Simulation summary

We ran PBEsol on cubic Ti₂CoIn [F4̄3m] and found that its magnetization M is 0.50 μ_B/atom.
When tetragonal ordered Zr₀.₅Ti₀.₅Al₃ [P4/mmm] is calculated with r2SCAN (remark: doubtful), the mean density of states in a window of roughly ±0.2 eV centred on E_F is 0.525 states/eV per atom.
We ran PET-OMat-S (machine-learned potential) on rhombohedral ordered PbS₀.₂₅Se₀.₅Te₀.₂₅ [R3m] ((112̄0) plane strained biaxially by +3%) and found that its cell volume per atom is 31.7 Å³/atom.
When monoclinic La₆As₂SbBi₃ [C2/m] (P = 6 GPa) is calculated with HISS, the computed bandgap energy is 0.00 eV.
We ran PBEsol on Sc2Au2SnGe [P-4m2] and found that its lattice thermal conductivity perpendicular to the c axis at 300 K is 10.49 W/mK and its κ_L,c(300 K) is 10.00 W/mK.
We ran rVV10 on trigonal InGa₂TeSe₂ [P3m1] ((0001) plane strained biaxially by +3.6%) and found that its E(ε) − E(0) is 16.80 meV per atom and its avg. in-plane stress (+ = tension) is 2.414 GPa.
When Cd2LaZn3 [P6/mmm] is calculated with LDA, the formation energy is -0.22 eV atom⁻¹.
When rhombohedral In₆WO₁₂ [R3̄] is calculated with PET-OMat-S (machine-learned potential), the cell volume per atom is 12.9 Å³/atom. Experiment gives In6WO12 (R-3) a volume of 12.19 Å³/atom (diffraction).
When tetragonal Na₂PbOTe [P4/mmm] is calculated with GW (G0W0 from r²SCAN), the computed bandgap energy is 0.39 eV.
We ran LAK on orthorhombic Rb₃CuI₂ [Immm] (remark: doubtful) and found that its harmonic mean of the directional hole effective masses is 3.333 m₀.
When orthorhombic Rb₂AuBr [Cmcm] (lattice parameters set to Rb₂AuCl values) is calculated with HSE06, the avg. NN distance r_NN is 3.264 Å and the average nearest-neighbor distance at the 6-coordinate Br site is 3.394 Å.
When ZrPtZn [P-62m] (on the lattice of ZrPtAl) is calculated with SevenNet-0 (machine-learned potential) (remark: without LO-TO splitting), the ω_max(Γ) is 164 cm⁻¹.
When orthorhombic Cd₃S₂Se [Cmc2₁] is calculated with DD-r²SCANH, the computed bandgap energy is 2.44 eV.
When KNbO3 [Amm2] (-1.2% biaxial strain in the (001) plane) is calculated with PBEsol (remark: without LO-TO splitting), the ω_max(Γ) is 598 cm⁻¹. Experiment gives unstrained KNbO3 (orthorhombic perovskite, Amm2) a highest zone-centre phonon of 600 cm⁻¹ (ceramic, 300 K, Raman).
When rhombohedral Ga₇P₂AsSb₄ [R3m] is calculated with r2SCAN (remark: without LO-TO splitting), the ω_max(Γ) is 351 cm⁻¹.
When hexagonal Nb₂SiC [P6₃/mmc] (lattice parameters set to Nb₂GaC values) is calculated with HSE06, the mean density of states in a window of roughly ±0.2 eV centred on E_F is 0.467 states/eV per atom.